Computed values

With DFT-r2SCAN, we obtain for CeGaO3 (Pm-3m) an enthalpy of formation of -2.89 eV atom⁻¹.
Calculations on CuZn₄O₅ (Immm) with DFT-PBEsol yield a mean density of states in a window of roughly ±0.2 eV centred on EF of 0.255 states/eV per atom, a spin polarisation near the Fermi level of -57.66 % and a largest atomic spin magnetic moment of 0.557 μB.
Calculations on Mg₂GdCu (I4/mmm) (keeping the Mg₂GdAg lattice) with MACE-MPA-0 (machine-learned potential) yield a G_Hill of 11.93 GPa, a VRH Young's modulus of 32.30 GPa, a Poisson's ratio νH in the Hill approximation of 0.353, a polycrystalline longitudinal sound velocity of 3.257 km s⁻¹, a polycrystalline transverse sound velocity of 1.551 km s⁻¹ and a Debye temperature from elastic wave velocities of 183.9 K.
With rev-vdW-DF2, we obtain for Ga₅H₉ (I4mm) a threshold energy for strong absorption (10 per micrometer) of 2.750 eV, a reflectance at 589 nm of 18.24 %, a refractive index at 589 nm of 2.491, an imaginary part of the refractive index at 589 nm of 0.001, a refractive index at 193 nm of 1.810 and an imaginary part of the refractive index at 193 nm of 1.509.
With PET-OMAD-S (machine-learned potential), we obtain for PbSn2ZnTe4 (Pmm2) an enthalpy of formation of -0.25 eV atom⁻¹.
With DFT-PBEsol, we obtain for Gd₃Pb₇ (Cmmm) a bulk modulus of 55 GPa.
With M06-SX, we obtain for CsKNa2Cd4P4 (I4mm) (on the lattice of CsKNa2Mg4P4) a computed minimum direct band gap of 0.967 eV.
Calculations on NbPt₄S₄Se₆ (P3m1) with HSE06+D3(BJ) yield a computed E_gap of 0.00 eV.
Calculations on Ti₂Co₃Mg₂ (R3m) with EAM (force field) (remark: doubtful: it relaxed to a cell whose proportions differ from the given one's by over 8%) yield a G_Hill of 35.91 GPa, a VRH Young's modulus of 96.78 GPa, an elastic modulus C11 of 175.3 GPa, an elastic modulus C12 of 83.51 GPa, an elastic modulus C13 of 63.68 GPa and an elastic modulus C33 of 179.5 GPa.
With DFT-r2SCAN, we obtain for TiW₃S₆Se₂ (R-3m) a ρ_calc of 6.969 g cm⁻³, an average distance from each atom to its closest neighbor of 2.441 angstrom, a unit cell dimension a of 6.778 angstrom, a c of 17.06 angstrom and an average distance from the W site to its 6 nearest neighbors of 2.460 angstrom.
Measurements on unstrained UFe3B2 (P6/mmm) find a volume of 11.04 Å³/atom (diffraction). Calculations on UFe₃B₂ (P6/mmm) (+1.5% biaxial strain parallel to (0001)) with PBEsol+SOC yield a mean atomic volume of 10.5 Å³/atom.
Calculations on GdNiO2 (P4/mmm) (at 12 GPa) with DFT-HSE06 yield a computed E_gap of 0.00 eV.
Calculations on NbRu₂Zn (Fm-3m) with HSEsol yield a mean density of states in a window of roughly ±0.2 eV centred on EF of 0.622 states/eV per atom, a mean magnitude of the group velocity on the Fermi surface of 4.604 10⁵ m/s, a G_Hill of 103.7 GPa, a VRH Young's modulus of 274.4 GPa, an elastic modulus C11 of 365.9 GPa and an elastic modulus C12 of 204.4 GPa.
Calculations on ZrRuCoGa (F-43m) with OFR2 yield a mean density of states in a window of roughly ±0.4 eV centred on EF of 0.266 states/eV per atom.
Calculations on Mn₈Ga (I4/mmm) with optPBE-vdW yield a mean density of states in a window of roughly ±0.2 eV centred on EF of 1.198 states/eV per atom.
With DFT-HSE06, we obtain for CaCu₆Ga₂ (P4/mmm) an enthalpy of formation of -0.14 eV atom⁻¹.
With r2SCAN+D3(BJ), we obtain for VPtS₃Se (P3m1) (magnetic ordering: ferromagnetic) a mean density of states in a window of roughly ±0.4 eV centred on EF of 0.351 states/eV per atom, a spin polarisation near the Fermi level of 77.00 % and a largest atomic spin magnetic moment of 1.321 μB.
Calculations on C₁₀H₆S₂ (P-1) with r2SCAN+D3(BJ) (remark: without LO-TO splitting) yield a highest phonon wavenumber at q = 0 (without LO–TO splitting) of 3247 1/cm.
With DFT (LDA), we obtain for VFe₅Al₄ (P4/mmm) a softest optical mode frequency at q = 0 (negative if unstable) of 106.3 1/cm.
With DFT-r2SCAN, we obtain for MoAu₂ (Immm) (keeping the MoPd₂ lattice) a mean density of states in a window of roughly ±0.2 eV centred on EF of 1.004 states/eV per atom and a mean magnitude of the group velocity on the Fermi surface of 3.430 10⁵ m/s.
With DFT-HSE06, we obtain for Sc₂Pt₉Ga (P4/mmm) a bulk modulus of 226 GPa.
With EAM (force field), we obtain for W2CoAg (Pmm2) a mean atomic volume of 16.0 Å³/atom.
With N12-SX, we obtain for Au7Ge (Fm-3m) (remark: doubtful) a mean density of states in a window of roughly ±0.2 eV centred on EF of 0.296 states/eV per atom.
With PET-MAD-S 1.6 (machine-learned potential), we obtain for ordered In₀.₂₅Ga₀.₇₅P₀.₂₅Sb₀.₇₅ (Amm2) a G_Hill of 28.92 GPa, a VRH Young's modulus of 73.17 GPa, a Poisson's ratio νH in the Hill approximation of 0.265, an empirical Vickers hardness estimate of 4.367 GPa, a polycrystalline longitudinal sound velocity of 4.117 km s⁻¹ and a polycrystalline transverse sound velocity of 2.328 km s⁻¹.